Simulation summary

- anatase HfO2, -3% biaxial strain in the (001) plane, other dimensions held: GW (G0W0@PBE) calculated band gap 6.6 eV [experiment: unstrained HfO2 (P21/c): band gap 5.9 eV]